Calculations on Ge5SiN8 (I-4) (+3% (001) biaxial strain) with LDA yield a calculated band-gap energy of 1.49 eV.
With HSE06@PBE, we obtain for Hf2ZrS6 (P-3m1) (-1.5% biaxial strain in the (0001) plane) a calculated smallest direct gap of 2.581 eV.
With PBE, we obtain for hcp Ir a DOS near EF (about ±0.2 eV) of 1.215 states/eV per atom and a mean Fermi speed of 5.163 10⁵ m/s.
Calculations on Hf2PbSnO6 (Amm2) (+2% (010) biaxial strain) with r2SCAN yield a volume per atom of 14.5 Å³/atom.
Calculations on CdZnSi2O6 (R3) with PBEsol yield an electron band mass of 0.32 m_0.
With r2SCAN, we obtain for tetragonal InAgS2 (-3% (110) biaxial strain) a lattice strain Δd/d0 of the (110) planes of 3.322 %.
With revPBE, we obtain for Cu a volume per atom of 12.3 Å³/atom. Experimentally, it has a volume of 11.49 Å³/atom (180 K, diffraction).
Calculations on 4H-ZnS (P63mc) (+3% biaxial strain in the (0001) plane) with CHGNet 0.3.0+D3(BJ) (machine-learned potential) yield a total energy per atom referenced to zero strain of 14.24 meV/atom and an average in-plane stress (tensile positive) of 3.757 GPa.
Calculations on ZnCuO2 (Cm) (pressurized to 12 GPa) with HSE06 yield a calculated band-gap energy of 0.00 eV.
With PBEsol, we obtain for NbTi2N3 (I4/mmm) (-1.2% (001) biaxial strain) a cell length a of 2.987 Å, a length of lattice vector c of 12.84 Å, a mass density of 6.684 g/cm3, an average nearest-neighbor distance of 2.090 Å, a distance from niobium to the closest atom in its first coordination shell of 2.112 Å and a maximum distance from Nb to its first-shell neighbors of 2.177 Å.
With r2SCAN, we obtain for In6Sb5N (P31m) ((0001) biaxial strain, ε∥ = -3.6%, ε⊥ = 0) an average nearest-neighbor distance of 2.498 Å, a distance from nitrogen to the closest atom in its first coordination shell of 2.154 Å and a maximum distance from N to its first-shell neighbors of 2.179 Å.
Calculations on Ta2CaLi2O7 (I4/mmm) with SevenNet-0 (machine-learned potential) yield a volume per atom of 12.1 Å³/atom.
With SCAN, we obtain for Sn3Si2 (R3m) (remark: doubtful: it includes the strain energy of another functional's geometry) a formation energy from the elements of 0.20 eV atom⁻¹.
With EAM (force field), we obtain for purple plague (Al2Au) (-1.5% [001] uniaxial strain) a total energy per atom referenced to zero strain of -0.574 meV/atom and a uniaxial normal stress (compression negative) of 0.592 GPa.
Calculations on CoHfGe2Si2 (R3m) (-1% (11-20) biaxial strain) with PBE yield a lattice strain Δd/d0 of the (11-20) planes of 0.920 %.
Calculations on NiTi3Si4 (Pmc2_1) with PBE yield a volume per atom of 14.4 Å³/atom.